PET-OMat-S (machine-learned potential) gives NiPdSi2 in Pmn2_1 (remark: without LO-TO splitting) an ω_max(Γ) of 415 cm-1.
rSCAN gives rock-salt mercury telluride (P3121 starting geometry) (remark: doubtful: the cell's symmetry or starting geometry may have kept it from a lower structure) a mean atomic volume of 28.5 Å3/atom. As measured, HgTe (F-43m) has a volume of 33.85 Å³/atom (diffraction).
DFT-r2SCAN gives In2GaAlP4 in P-4m2 (-0.5% biaxial strain in the (001) plane) a mean atomic volume of 22.8 Å3/atom.
RPBE gives TiRuAs in P-62m (at 2 GPa) a near-Fermi-level density of states (DOS, window half-width ≈ 0.2 eV) of 0.798 states/eV per atom.
DFT-r2SCAN predicts that AlTi2La3O9 in P4/mmm has a lattice parameter a of 3.888 Å, a lattice parameter c of 11.67 Å, a mass per unit volume of 6.434 g/cm^3, an average nearest-neighbor distance ⟨dNN⟩ of 2.080 Å, a minimum first-shell distance around O of 1.845 Å and a distance from O to its farthest first-shell neighbor of 2.027 Å.
DFT-PBEsol predicts that sidorenkite (MnNa3CPO7) (under uniaxial strain of -2% in the [001] direction) has a maximum local spin moment of 4.474 μ_B, a total energy per atom referenced to zero strain of 1.636 meV per atom and a uniaxial stress (+ tensile, − compressive) of -2.059 GPa.
DFT-PBEsol gives MnFe2Ni3 in Pmmm (-1.2% biaxial strain in the (100) plane) a distance from Ni to its farthest first-shell neighbor of 2.470 Å and an out-of-plane strain normal to (100) of 0.545 %.
SCAN gives PdSe2 in Pa-3 (-3% uniaxial strain along [111], other dimensions held) a near-Fermi-level density of states (DOS, window half-width ≈ 0.4 eV) of 0.534 states/eV per atom.
PBE+D3(BJ) gives ordered In0.5Ga0.5S in P-3m1 (cell parameters taken from InGaSe2) an electron effective mass m* of 0.17 m₀.
DFT-PBE gives TiYGe in P4/nmm a near-Fermi-level density of states (DOS, window half-width ≈ 0.2 eV) of 1.056 states/eV per atom.
DFT-PBE gives a sheet of GeSSe an average in-plane Young's modulus of the sheet of 71.37 N/m.
PET-OMAD-S (machine-learned potential) gives W5TaCN5 in P3m1 (remark: without LO-TO splitting) an ω_max(Γ) of 735 cm-1.
DFT-PBEsol gives Rb2TeCl3Br3 in R3m (under uniaxial strain of +4.5% in the [11-20] direction) a mean atomic volume of 32.7 Å3/atom.
optB88-vdW gives SnNbS4 in P2/m (under uniaxial strain of -0.75% in the [010] direction) a near-Fermi-level density of states (DOS, window half-width ≈ 0.2 eV) of 0.433 states/eV per atom.
MACE-MPA-0 (machine-learned potential) gives HfTiNb2N4 in P2/m (-0.75% biaxial strain in the (001) plane) a mean atomic volume of 10.8 Å3/atom.
DFT-PBEsol gives ordered Ga0.5Al0.5P in P3m1 (under uniaxial strain of -3% in the [11-20] direction, other dimensions fixed) (remark: without LO-TO splitting) an ω_max(Γ) of 454 cm-1.